Simulation summary

Ar3Hg (space group P6_3/mmc, #194) | r2SCAN+D3 (remark: or more) | heaviest principal electron mass 50 m_e | largest principal effective mass of holes 50 m_e
Y2ThRh9H3 (yttrium thorium rhodium hydride) (space group P-3m1, #164) | DFT-r2SCAN | electron-phonon resistivity at 300 K 24.0 μΩ·cm
Sr2AuH2I (space group P4mm) | DFT-r2SCAN | magnetic moment per atom 0.00 Bohr magnetons per atom
ZnUO4 (zinc uranium oxide) (space group R-3m, #166) | DFT-HSE06 | computed VBM–CBM gap 3.96 eV
In2Se3 (indium selenide) (space group C2, #5) | HSE06+D3 | magnetic moment per atom 0.00 Bohr magnetons per atom
In-Pb compound InPb3 (space group Pm-3m, #221) | anisotropic Eliashberg theory in PBEsol, with spin-orbit coupling | Tc within anisotropic Migdal-Eliashberg theory (SOC included) 7.8 K
Li8GeO6 (space group Cm, #8) | DFT-r2SCAN | cell volume per atom 9.4 A^3/atom; vs measured: Li8GeO6 (P63cm): volume 9.37 Å³/atom (diffraction)
K3Ba3AsP2 (space group P-62m) | an optimally tuned hybrid (PBE-based) | optimally tuned α_SR 21.9 % | position variance ⟨r²⟩ − ⟨r⟩² of the tuning Wannier function 3.76 Å²
Rb2AtI6Br (space group P1) | r2SCAN+rVV10 | lowest Γ-point optical vibrational wavenumber 21 cm⁻¹ | highest phonon frequency at Γ with the non-analytical term correction 174 cm⁻¹
Sr3W2O9 (strontium tungsten oxide) (space group R-3c, #167) | DFT-r2SCAN (remark: without LO-TO splitting) | top zone-centre optical mode 881 cm⁻¹
RbLiNiF6 (space group F-43m), temperature: 300 | PET-OMAD, anharmonic (SCPH) (on a structure that the potential relaxed and DFT didn't) | lowest static phonon frequency in the supercell at 300 K (SCPH, machine-learned potential) -37 cm⁻¹ | SCPH static frequency of the lowest cell-doubling phonon at 300 K with an MLIP -23 cm⁻¹ | degree of anharmonicity σ at 300 K from SCPH with a machine-learning potential 0.34
SnTaO3F (space group Cc, #9) | r2SCAN+rVV10 | magnetic moment per atom 0.00 Bohr magnetons per atom
KRu2P2 (potassium ruthenium phosphide) (space group I4/mmm, #139) | r2SCAN+rVV10 | magnetic moment per atom 0.00 Bohr magnetons per atom
RbAg3Nb4O12 (rubidium silver niobium oxide) (space group Cm, #8) | DFT-r2SCAN | enthalpy of formation -2.24 eV atom⁻¹
TiNb10Cu (space group P4/nmm) | DFT-r2SCAN | computed VBM–CBM gap 0.00 eV
BeTe (beryllium telluride) (space group F-43m, #216) | DFT-r2SCAN | band gap temperature coefficient near 300 K at fixed lattice (r2SCAN phonons) -0.299 meV/K
ordered BSe0.25S0.75 (space group P3m1, #156) | DFT-r2SCAN (remark: or more) | heaviest principal electron mass 50 m_e
Zr6MoTe2 (space group P-62m) | DFT-r2SCAN | volumetric mass density 7.54 g/cm³ | energy relative to competing phases 41 meV per atom | cohesive energy per atom 5.41 eV atom⁻¹ | total density of states (TDOS) at E_F 0.85 per eV per atom
Cd2NbS2 (cadmium niobium sulfide) (space group R3m, #160) | r2SCAN+rVV10 | computed VBM–CBM gap 0.00 eV
Pt2AuH (space group P3m1) | DFT-r2SCAN | magnetic moment per atom 0.00 Bohr magnetons per atom
1T-ZrTe2 (space group P-3m1, #164) | r2SCAN+D4, for the best-conducting or the mean polarisation | photon energy at which the imaginary part of the interband dielectric function reaches 1 (highest-conductivity polarization or polarization average) 0.65 eV
La3Bi3Te2 (space group I4/mmm) | DFT-r2SCAN | enthalpy of formation -1.34 eV atom⁻¹
Ca2TiO4 (space group P21/c) | DD-r2SCANH | E_g^dir − E_g (DD-r2SCANH) 0.00 eV
Rb3(SeO4)F (space group P-43m, #215) | DFT-HSE06 | computed minimum direct energy gap 6.02 eV